{"formula": "Ag2AsS2", "sg": "Pc", "xc": "DFT-r2SCAN", "46 component of the elastic stiffness tensor in Voigt notation [GPa]": -4.5}
{"formula": "Y8As4PS3", "sg": "R-3m", "xc": "DFT-r2SCAN", "11 component of the elastic stiffness tensor in Voigt notation [GPa]": 164, "12 component of the elastic stiffness tensor in Voigt notation [GPa]": 43.2, "13 component of the elastic stiffness tensor in Voigt notation [GPa]": 57.6, "33 component of the elastic stiffness tensor in Voigt notation [GPa]": 147, "44 component of the elastic stiffness tensor in Voigt notation [GPa]": 75.6, "14 component of the elastic stiffness tensor in Voigt notation [GPa]": -20.1}
{"formula": "Ti5NbBi2", "sg": "I4/mmm", "xc": "DFT-r2SCAN", "11 component of the elastic stiffness tensor in Voigt notation [GPa]": 196, "12 component of the elastic stiffness tensor in Voigt notation [GPa]": 61.1, "13 component of the elastic stiffness tensor in Voigt notation [GPa]": 72.7, "33 component of the elastic stiffness tensor in Voigt notation [GPa]": 227, "44 component of the elastic stiffness tensor in Voigt notation [GPa]": 53.4, "66 component of the elastic stiffness tensor in Voigt notation [GPa]": 42.4}
{"formula": "RhAl6Si2", "sg": "P-62m", "xc": "DFT-r2SCAN", "11 component of the elastic stiffness tensor in Voigt notation [GPa]": 220, "12 component of the elastic stiffness tensor in Voigt notation [GPa]": 75.5, "13 component of the elastic stiffness tensor in Voigt notation [GPa]": 49.4, "33 component of the elastic stiffness tensor in Voigt notation [GPa]": 184, "44 component of the elastic stiffness tensor in Voigt notation [GPa]": 61.4}
{"formula": "AcBrCl2", "sg": "Pm", "xc": "r2SCAN+rVV10", "11 component of the elastic stiffness tensor in Voigt notation [GPa]": 41.6, "12 component of the elastic stiffness tensor in Voigt notation [GPa]": 26.0, "13 component of the elastic stiffness tensor in Voigt notation [GPa]": 19.2, "22 component of the elastic stiffness tensor in Voigt notation [GPa]": 67.3, "23 component of the elastic stiffness tensor in Voigt notation [GPa]": 27.5, "33 component of the elastic stiffness tensor in Voigt notation [GPa]": 44.8}
{"formula": "SrRh2InGe", "sg": "P4/nmm", "xc": "DFT-r2SCAN", "11 component of the elastic stiffness tensor in Voigt notation [GPa]": 155, "12 component of the elastic stiffness tensor in Voigt notation [GPa]": 73.8, "13 component of the elastic stiffness tensor in Voigt notation [GPa]": 91.8, "33 component of the elastic stiffness tensor in Voigt notation [GPa]": 157, "44 component of the elastic stiffness tensor in Voigt notation [GPa]": 41.6, "66 component of the elastic stiffness tensor in Voigt notation [GPa]": 50.8}
{"formula": "Ta3NiB3", "sg": "Cmcm", "xc": "DFT-r2SCAN", "11 component of the elastic stiffness tensor in Voigt notation [GPa]": 517, "12 component of the elastic stiffness tensor in Voigt notation [GPa]": 177, "13 component of the elastic stiffness tensor in Voigt notation [GPa]": 179, "22 component of the elastic stiffness tensor in Voigt notation [GPa]": 581, "23 component of the elastic stiffness tensor in Voigt notation [GPa]": 126, "33 component of the elastic stiffness tensor in Voigt notation [GPa]": 576}
{"formula": "TlC3H2S", "sg": "P-1", "xc": "DFT-r2SCAN", "24 component of the elastic stiffness tensor in Voigt notation [GPa]": 1.6, "25 component of the elastic stiffness tensor in Voigt notation [GPa]": 1.0, "26 component of the elastic stiffness tensor in Voigt notation [GPa]": 0.9, "34 component of the elastic stiffness tensor in Voigt notation [GPa]": 6.1, "35 component of the elastic stiffness tensor in Voigt notation [GPa]": 4.8, "36 component of the elastic stiffness tensor in Voigt notation [GPa]": 1.8}
{"formula": "FeSi-type CoSi", "xc": "DFT-r2SCAN", "11 component of the elastic stiffness tensor in Voigt notation [GPa]": 418, "12 component of the elastic stiffness tensor in Voigt notation [GPa]": 161, "44 component of the elastic stiffness tensor in Voigt notation [GPa]": 135, "experiment": "C11 354.3 GPa (single crystal, 6.5 K, sound velocities), C12 131.3 GPa (single crystal, 300 K), C44 118.5 GPa (single crystal, 6.5 K, sound velocities)"}
{"formula": "Fe2Pd5Au2", "sg": "C2/m", "xc": "DFT-r2SCAN", "44 component of the elastic stiffness tensor in Voigt notation [GPa]": 79.9, "55 component of the elastic stiffness tensor in Voigt notation [GPa]": 62.4, "66 component of the elastic stiffness tensor in Voigt notation [GPa]": 75.5, "15 component of the elastic stiffness tensor in Voigt notation [GPa]": -3.0, "25 component of the elastic stiffness tensor in Voigt notation [GPa]": -4.7, "35 component of the elastic stiffness tensor in Voigt notation [GPa]": -3.4}
{"formula": "CaPd6In5", "sg": "Cmmm", "xc": "DFT-r2SCAN", "11 component of the elastic stiffness tensor in Voigt notation [GPa]": 181, "12 component of the elastic stiffness tensor in Voigt notation [GPa]": 64.6, "13 component of the elastic stiffness tensor in Voigt notation [GPa]": 100, "22 component of the elastic stiffness tensor in Voigt notation [GPa]": 173, "23 component of the elastic stiffness tensor in Voigt notation [GPa]": 103, "33 component of the elastic stiffness tensor in Voigt notation [GPa]": 141}
{"formula": "Rb2NbF6", "sg": "P-3m1", "xc": "DFT-r2SCAN", "11 component of the elastic stiffness tensor in Voigt notation [GPa]": 50.4, "12 component of the elastic stiffness tensor in Voigt notation [GPa]": 23.3, "13 component of the elastic stiffness tensor in Voigt notation [GPa]": 20.8, "33 component of the elastic stiffness tensor in Voigt notation [GPa]": 44.0, "44 component of the elastic stiffness tensor in Voigt notation [GPa]": 18.0, "14 component of the elastic stiffness tensor in Voigt notation [GPa]": -2.4}
{"formula": "PbZrS3", "sg": "Pnma", "xc": "DFT-r2SCAN", "11 component of the elastic stiffness tensor in Voigt notation [GPa]": 39.3, "12 component of the elastic stiffness tensor in Voigt notation [GPa]": 19.1, "13 component of the elastic stiffness tensor in Voigt notation [GPa]": 19.7, "22 component of the elastic stiffness tensor in Voigt notation [GPa]": 107, "23 component of the elastic stiffness tensor in Voigt notation [GPa]": 15.8, "33 component of the elastic stiffness tensor in Voigt notation [GPa]": 49.2}
{"formula": "C7H6S5", "sg": "P-1", "xc": "r2SCAN+rVV10", "24 component of the elastic stiffness tensor in Voigt notation [GPa]": -0.2, "25 component of the elastic stiffness tensor in Voigt notation [GPa]": 0.4, "26 component of the elastic stiffness tensor in Voigt notation [GPa]": -0.8, "34 component of the elastic stiffness tensor in Voigt notation [GPa]": -6.2, "35 component of the elastic stiffness tensor in Voigt notation [GPa]": -1.5, "36 component of the elastic stiffness tensor in Voigt notation [GPa]": -0.1}
{"formula": "V2Te2O7F2", "sg": "P-1", "xc": "r2SCAN+U+rVV10", "11 component of the elastic stiffness tensor in Voigt notation [GPa]": 146, "12 component of the elastic stiffness tensor in Voigt notation [GPa]": 24.5, "13 component of the elastic stiffness tensor in Voigt notation [GPa]": 27.1, "22 component of the elastic stiffness tensor in Voigt notation [GPa]": 60.3, "23 component of the elastic stiffness tensor in Voigt notation [GPa]": 28.8, "33 component of the elastic stiffness tensor in Voigt notation [GPa]": 155}
{"formula": "KMnCl3·2H2O", "sg": "P-1", "xc": "r2SCAN+U", "44 component of the elastic stiffness tensor in Voigt notation [GPa]": 6.1, "55 component of the elastic stiffness tensor in Voigt notation [GPa]": 8.0, "66 component of the elastic stiffness tensor in Voigt notation [GPa]": 7.3, "14 component of the elastic stiffness tensor in Voigt notation [GPa]": 1.6, "15 component of the elastic stiffness tensor in Voigt notation [GPa]": 0.6, "16 component of the elastic stiffness tensor in Voigt notation [GPa]": -1.6}
{"formula": "Pb2Te3", "sg": "C2/c", "xc": "r2SCAN+rVV10", "44 component of the elastic stiffness tensor in Voigt notation [GPa]": 17.4, "55 component of the elastic stiffness tensor in Voigt notation [GPa]": 13.7, "66 component of the elastic stiffness tensor in Voigt notation [GPa]": 25.3, "15 component of the elastic stiffness tensor in Voigt notation [GPa]": -7.2, "25 component of the elastic stiffness tensor in Voigt notation [GPa]": -2.9, "35 component of the elastic stiffness tensor in Voigt notation [GPa]": -0.6}
{"formula": "CdC2H3PO3·H2O", "sg": "Pmn21", "xc": "r2SCAN+rVV10", "44 component of the elastic stiffness tensor in Voigt notation [GPa]": 10.6, "55 component of the elastic stiffness tensor in Voigt notation [GPa]": 6.7, "66 component of the elastic stiffness tensor in Voigt notation [GPa]": 8.0}
{"formula": "CuZnGe2O6", "sg": "C2/c", "xc": "DFT-r2SCAN", "remark": "elastically unstable", "44 component of the elastic stiffness tensor in Voigt notation [GPa]": 70.7, "55 component of the elastic stiffness tensor in Voigt notation [GPa]": 41.8, "66 component of the elastic stiffness tensor in Voigt notation [GPa]": 6.2, "15 component of the elastic stiffness tensor in Voigt notation [GPa]": 43.0, "25 component of the elastic stiffness tensor in Voigt notation [GPa]": 27.7, "35 component of the elastic stiffness tensor in Voigt notation [GPa]": 30.2}
{"formula": "Fe3PtAs8", "sg": "P2/m", "xc": "DFT-r2SCAN", "11 component of the elastic stiffness tensor in Voigt notation [GPa]": 262, "12 component of the elastic stiffness tensor in Voigt notation [GPa]": 110, "13 component of the elastic stiffness tensor in Voigt notation [GPa]": 65.8, "22 component of the elastic stiffness tensor in Voigt notation [GPa]": 105, "23 component of the elastic stiffness tensor in Voigt notation [GPa]": 48.5, "33 component of the elastic stiffness tensor in Voigt notation [GPa]": 317}
{"formula": "LaAu2Bi", "sg": "P63/mmc", "xc": "r2SCAN+rVV10", "11 component of the elastic stiffness tensor in Voigt notation [GPa]": 113, "12 component of the elastic stiffness tensor in Voigt notation [GPa]": 97.9, "13 component of the elastic stiffness tensor in Voigt notation [GPa]": 60.8, "33 component of the elastic stiffness tensor in Voigt notation [GPa]": 109, "44 component of the elastic stiffness tensor in Voigt notation [GPa]": 30.9}
{"formula": "LiInMo2O8", "sg": "C2/c", "xc": "DFT-r2SCAN", "11 component of the elastic stiffness tensor in Voigt notation [GPa]": 197, "12 component of the elastic stiffness tensor in Voigt notation [GPa]": 88.3, "13 component of the elastic stiffness tensor in Voigt notation [GPa]": 89.1, "22 component of the elastic stiffness tensor in Voigt notation [GPa]": 180, "23 component of the elastic stiffness tensor in Voigt notation [GPa]": 81.9, "33 component of the elastic stiffness tensor in Voigt notation [GPa]": 203}
{"formula": "GdOsB2", "sg": "Pnma", "xc": "DFT-r2SCAN", "44 component of the elastic stiffness tensor in Voigt notation [GPa]": 161, "55 component of the elastic stiffness tensor in Voigt notation [GPa]": 137, "66 component of the elastic stiffness tensor in Voigt notation [GPa]": 111}
{"formula": "MgTi2NiPt2Zn2", "sg": "P-4m2", "xc": "DFT-r2SCAN", "11 component of the elastic stiffness tensor in Voigt notation [GPa]": 270, "12 component of the elastic stiffness tensor in Voigt notation [GPa]": 60.8, "13 component of the elastic stiffness tensor in Voigt notation [GPa]": 147, "33 component of the elastic stiffness tensor in Voigt notation [GPa]": 168, "44 component of the elastic stiffness tensor in Voigt notation [GPa]": 108, "66 component of the elastic stiffness tensor in Voigt notation [GPa]": 17.0}